Task: estimate the HSE06+D3 result for CaGa₂Te₄ (R3̄m).
Answer: V/N 31 Å³/atom

Task: estimate the r2SCAN meta-GGA result for wurtzite BSb.
Answer: V/N 18 Å³/atom

Q: What does r²SCAN+rVV10 give for PtSi₂As₂ (P2₁/c)?
A: The V/N is 18 Å³/atom.

Task: estimate the r²SCAN+rVV10 result for CuZn₂ (P2₁/m).
Answer: V/N 13 Å³/atom

Task: estimate the r2SCAN meta-GGA result for PaNiC₂ (P4/nmm).
Answer: V/N 12 Å³/atom

Task: estimate the HSE06 hybrid DFT result for Li₂Sc₃Mg₂Ni₄Zn₃Sb₇ (I4̄m2).
Answer: V/N 20 Å³/atom

Q: What does r²SCAN+U give for TlPb₃Cu₂GaSiO₈ (P1̄)?
A: The V/N is 17 Å³/atom.

Q: What does r²SCAN+rVV10 give for TiTa₂ (P3̄m1)?
A: The V/N is 18 Å³/atom.

Task: estimate the HSE06 hybrid DFT result for chalcopyrite AgAlS₂ (I4̄2d).
Answer: V/N 21 Å³/atom
Experimentally, it has a volume of 20.80 Å³/atom (diffraction).

Q: What does HSE06 hybrid DFT give for chrysoberyl (BeAl₂O₄)?
A: The V/N is 8 Å³/atom.
Measurements on BeAl2O4 (Pnma) find a volume of 8.14 Å³/atom (diffraction).

Task: estimate the r2SCAN meta-GGA result for Zr (Fm-3m) (no spin).
Answer: V/N 23 Å³/atom
As measured, Zr (Im-3m) has a volume of 23.72 Å³/atom (diffraction).

Q: What does HSE06 hybrid DFT give for AlSi₃C₃N (Pmn2₁)?
A: The V/N is 10 Å³/atom.

Task: estimate the r²SCAN+rVV10 result for Sb2SeS2 (R-3m).
Answer: V/N 25 Å³/atom

Task: estimate the DFT (PBEsol) result for MgCuGe (P4/nmm).
Answer: V/N 16 Å³/atom

Task: estimate the r²SCAN+rVV10 result for ErSCl (Pmmn).
Answer: V/N 26 Å³/atom

Q: What does r²SCAN+U give for La₂CrO₆ (C2/c)?
A: The V/N is 14 Å³/atom.
Measurements on it find a volume of 14.26 Å³/atom (diffraction).

Q: What does r2SCAN meta-GGA give for Sr₈Zr₂Ta₁₉Fe₁₉Co₂Sb₂₁S₈ (Imm2)?
A: The V/N is 19 Å³/atom.

Task: estimate the r²SCAN0 result for Na₆Tb₈O₁₂(O₂)₃ (P2₁/c).
Answer: V/N 14 Å³/atom

Task: estimate the r²SCAN+U result for NaFe₂Rh₃O₈ (P4₃32).
Answer: V/N 11 Å³/atom

Q: What does r²SCAN+U give for KMnFeO₄ (P2₁/m)?
A: The V/N is 13 Å³/atom.

Q: What does r2SCAN meta-GGA give for SrCaSnSi2 (Pnma)?
A: The V/N is 25 Å³/atom.

Q: What does r2SCAN meta-GGA give for BaPd₂Sb₂ (P4/nmm)?
A: The V/N is 25 Å³/atom.

Q: What does r²SCAN+rVV10 give for ordered W₀.₅Mo₀.₅S₂ (P6̄m2)?
A: The V/N is 18 Å³/atom.

Q: What does r²SCAN+U give for KVTeO₆ (Cc)?
A: The V/N is 14 Å³/atom.